Calculated properties

formula; symmetry; case; functional; remark; calculated band gap [eV]; experimental value
CaHe₂TiF₆; Fm-3m; lattice fixed to that of CaHe₂ZrF₆; DD-RSH-CAM; -; 11.99; -
Ga₂AlAs₃; I-4m2; under 1.5 GPa; HSE; -; 1.91; -
CdGa₄As₄S; R3m; lattice fixed to that of ZnGa₄As₄S; rVV10; -; 0.53; -
KBaBO₃; C2/m; -; GGA-PBEsol; -; 3.60; -
EuZn2GaSi; I4mm; -; HSE; -; 0.00; -
strontium zinc oxide (SrZnO₂); P3₁21; lattice fixed to that of BaZnO₂; optB86b-vdW; -; 1.96; SrZnO2 (Pnma): band gap = 3.95 eV (nanostructure, optical absorption edge)
InGaAsP; P-4m2; -; HISS; -; 1.67; -
B19 TiPd; Pmma; +2.25% shear strain between [001] and [100]; r²SCAN; -; 0.00; -
Rb₂Li₂SrP₂; R-3m; -; revPBE0; -; 0.00; -
GaAl₂BAs₄; Amm2; -; r²SCAN; -; 0.66; -
RbLaSnBr6; P312; -; GGA-PBEsol; doubtful: two programs disagree under PBEsol; 3.11; -
In₅As₂Sb₃; R3m; -; LDA; -; 0.00; "InAs0.4Sb0.6 (alloy, F-43m): optical gap = 0.1 eV (298 K, approximate composition of gap minimum; may be raised by Moss-Burstein shift, optical absorption)"